Computed values

crystal, symmetry, case, theory, remark, result, lab value
VMoNi8, "P4/m, no. 83", +0.8% [100] uniaxial strain, AM05, -, "near-Fermi-level density of states (DOS, window half-width ≈ 0.2 eV) 1.179 states/eV per atom", -
FeIrPdGa, "F-43m, no. 216", -, r²SCAN, -, "near-Fermi-level density of states (DOS, window half-width ≈ 0.2 eV) 0.719 states/eV per atom; average Fermi velocity 3.268 10⁵ m/s; spin polarisation near the Fermi level -54.00 %; largest on-site spin moment 3.368 μB", -
Au2InBi2, "P63/mmc, no. 194", -, MVS, -, "near-Fermi-level density of states (DOS, window half-width ≈ 0.2 eV) 0.348 states/eV per atom", -
Nb3GaN, "Cmcm, no. 63", (001) plane strained biaxially by -1.6%, r²SCAN, -, "near-Fermi-level density of states (DOS, window half-width ≈ 0.2 eV) 0.476 states/eV per atom; strain-induced change in total energy 9.319 meV/atom; average in-plane stress (tensile positive) -6.572 GPa", -
LiYbSn, "P-6m2, no. 187", keeping the LiYbPb lattice, GGA-PBEsol, -, "near-Fermi-level density of states (DOS, window half-width ≈ 0.2 eV) 0.419 states/eV per atom", -
tin ditelluride (SnTe2), "P63mc, no. 186", "uniaxial [0001] strain of +3%, laterally clamped", r2SCAN+D3(BJ), -, "near-Fermi-level density of states (DOS, window half-width ≈ 0.2 eV) 0.359 states/eV per atom; strain-induced change in total energy 1.764 meV/atom; σ (uniaxial, tension positive) 0.565 GPa", -
Hg7In, "Fm-3m, no. 225", -, LDA, -, "near-Fermi-level density of states (DOS, window half-width ≈ 0.2 eV) 0.201 states/eV per atom", -
NiCo6Al, "P4/mmm, no. 123", -, mBEEF, -, "near-Fermi-level density of states (DOS, window half-width ≈ 0.2 eV) 0.593 states/eV per atom; spin polarisation near the Fermi level -62.48 %; largest on-site spin moment 1.908 μB", -
Pt3Ni5, "R-3m, no. 166", pressurized to 2.5 GPa, MS-B86bl, -, "near-Fermi-level density of states (DOS, window half-width ≈ 0.2 eV) 0.799 states/eV per atom; spin polarisation near the Fermi level -56.57 %; largest on-site spin moment 0.947 μB", -
Y5P4Sb, R-3m, -4.5% biaxial strain in the (10-10) plane, r²SCAN, -, "near-Fermi-level density of states (DOS, window half-width ≈ 0.2 eV) 0.148 states/eV per atom; strain-induced change in total energy 56.20 meV/atom; average in-plane stress (tensile positive) -8.487 GPa", -
indium(III) antimonide (InSb), "P-6m2, no. 187", keeping the InBi lattice, TPSS, -, "near-Fermi-level density of states (DOS, window half-width ≈ 0.2 eV) 0.565 states/eV per atom; average Fermi velocity 9.316 10⁵ m/s", -
Mo2VSi2, "P4/mbm, no. 127", -, GGA-PBEsol, -, "near-Fermi-level density of states (DOS, window half-width ≈ 0.2 eV) 0.826 states/eV per atom", -
Nb2Mo2CN3, "P3m1, no. 156", "uniaxial [0001] strain of +2.4%, laterally clamped", r2SCAN+rVV10, -, "near-Fermi-level density of states (DOS, window half-width ≈ 0.2 eV) 0.336 states/eV per atom", -
niobium disulphide (NbS2), "R-3m, no. 166", "biaxially strained by +2.4% in the (0001) plane, cell otherwise fixed", SCAN+rVV10, -, "near-Fermi-level density of states (DOS, window half-width ≈ 0.2 eV) 0.678 states/eV per atom; average Fermi velocity 4.180 10⁵ m/s", -
V7Rh, "I4/mmm, no. 139", (001) plane strained biaxially by -3%, LDA, "doubtful: the average over energy may be far from the value at the Fermi level itself, and can even change the other way", "near-Fermi-level density of states (DOS, window half-width ≈ 0.2 eV) 0.840 states/eV per atom", -
La2Co2Pb, "R-3m, no. 166", -, MS1, -, "near-Fermi-level density of states (DOS, window half-width ≈ 0.2 eV) 0.901 states/eV per atom", -
CsTmO2, R-3m, -, HSE, -, "near-Fermi-level density of states (DOS, window half-width ≈ 0.2 eV) 0.805 states/eV per atom; spin polarisation near the Fermi level -100 %; largest on-site spin moment 1.944 μB", -
CuPt2AgAl4, Pmmm, -, LDA, -, "near-Fermi-level density of states (DOS, window half-width ≈ 0.2 eV) 0.266 states/eV per atom", -
TiMoReS6, "P3m1, no. 156", pressurized to 4 GPa, r2SCAN+rVV10, -, "near-Fermi-level density of states (DOS, window half-width ≈ 0.2 eV) 0.322 states/eV per atom; spin polarisation near the Fermi level 56.09 %; largest on-site spin moment 0.462 μB", -
Ge2SiC, "R-3m, no. 166", pressurized to 2 GPa, r2SCAN+rVV10, -, "near-Fermi-level density of states (DOS, window half-width ≈ 0.2 eV) 0.194 states/eV per atom", -
CaCo2As2, I4/mmm, -, r2SCAN+rVV10, -, "near-Fermi-level density of states (DOS, window half-width ≈ 0.2 eV) 0.439 states/eV per atom; spin polarisation near the Fermi level 13.68 %; largest on-site spin moment 0.855 μB", "ordered moment 0.37 μB (for Co, 10 K, saturation magnetisation)"
CaPtAl4Ge2, "R-3m, no. 166", -, BEEF-vdW, -, "near-Fermi-level density of states (DOS, window half-width ≈ 0.2 eV) 0.304 states/eV per atom", -
ZrTiVTe6, "Cm, no. 8", -, HSE06+D3(BJ), not the ground state, "near-Fermi-level density of states (DOS, window half-width ≈ 0.2 eV) 0.183 states/eV per atom; spin polarisation near the Fermi level 3.57 %; largest on-site spin moment 1.931 μB", -
Li2Ni3As, "R-3m, no. 166", -, r2SCAN+rVV10, -, "near-Fermi-level density of states (DOS, window half-width ≈ 0.2 eV) 0.485 states/eV per atom", -